1. Sr2LaNbO6 [C2/m], on the lattice of Ba2LaNbO6: r²SCAN lowest q = 0 optical phonon frequency ν_opt (minus sign if imaginary) 19.51 cm^-1, average electronic part of the relative permittivity 4.268, n∞ (orientational average) 2.066
2. CaZn4Te5 [I-4m2]: r²SCAN lowest q = 0 optical phonon frequency ν_opt (minus sign if imaginary) 21.09 cm^-1, average electronic part of the relative permittivity 6.951, n∞ (orientational average) 2.637
3. CaZn2P2 [P-3m1], +3% uniaxial strain along [11-20]: GGA-PBEsol lowest q = 0 optical phonon frequency ν_opt (minus sign if imaginary) 86.10 cm^-1, average κL at room temperature 6.139 W/m·K, κL perpendicular to c at room temperature 6.813 W/m·K, phonon thermal conductivity along the c-axis at room temperature 4.791 W/m·K, direction-averaged lattice contribution to the thermal conductivity at room temperature with every element isotopically pure 6.328 W/m·K [experiment: unstrained CaZn2P2 (P-3m1): thermal conductivity = 3.3 W/(m K) (295 K, experimental lattice thermal conductivity)]
4. NiCo2Cd3 [P4/mmm]: PET-OMat-S (machine-learned potential) lowest q = 0 optical phonon frequency ν_opt (minus sign if imaginary) 94.01 cm^-1
5. SrPt3Tl2 [P6/mmm]: HSEsol+SOC lowest q = 0 optical phonon frequency ν_opt (minus sign if imaginary) -52.95 cm^-1
6. PNO [P32]: GGA-PBEsol lowest q = 0 optical phonon frequency ν_opt (minus sign if imaginary) 155.3 cm^-1, average κL at room temperature 12.99 W/m·K, κL perpendicular to c at room temperature 9.609 W/m·K, phonon thermal conductivity along the c-axis at room temperature 19.76 W/m·K, direction-averaged lattice contribution to the thermal conductivity at room temperature with every element isotopically pure 13.00 W/m·K
7. CdI2-type SiS2 [P-3m1], +2.25% uniaxial strain along [11-20]: HSE06+D3(BJ) lowest q = 0 optical phonon frequency ν_opt (minus sign if imaginary) 246.4 cm^-1
8. YSc4AlN6 [Pmmm]: GGA-PBEsol lowest q = 0 optical phonon frequency ν_opt (minus sign if imaginary) -141.9 cm^-1
9. BeGaAlTe4 [I-4]: HISS+SOC lowest q = 0 optical phonon frequency ν_opt (minus sign if imaginary) 75.24 cm^-1
10. NaAg2InCl6 [R3]: GGA-PBEsol lowest q = 0 optical phonon frequency ν_opt (minus sign if imaginary) 39.41 cm^-1, average electronic part of the relative permittivity 3.826, n∞ (orientational average) 1.956
11. CaFe2S4 [I4/m]: HSE03 lowest q = 0 optical phonon frequency ν_opt (minus sign if imaginary) -71.48 cm^-1
12. PtAl4 [R-3m], on the lattice of NiAl4: r²SCAN lowest q = 0 optical phonon frequency ν_opt (minus sign if imaginary) 94.52 cm^-1
13. TiRhPtAl [I-4m2]: HSE lowest q = 0 optical phonon frequency ν_opt (minus sign if imaginary) 98.36 cm^-1
14. Ti2N [P-3m1], +1.2% shear strain between [11-20] and [1-100]: MACE-MPA-0 (machine-learned potential) lowest q = 0 optical phonon frequency ν_opt (minus sign if imaginary) 186.1 cm^-1
15. HgZn2In2O6 [R3m]: MACE-MPA-0 (machine-learned potential) lowest q = 0 optical phonon frequency ν_opt (minus sign if imaginary) 25.03 cm^-1
16. Ga2AlBAs4 [R3m]: GFN1-xTB (tight binding) lowest q = 0 optical phonon frequency ν_opt (minus sign if imaginary) 36.83 cm^-1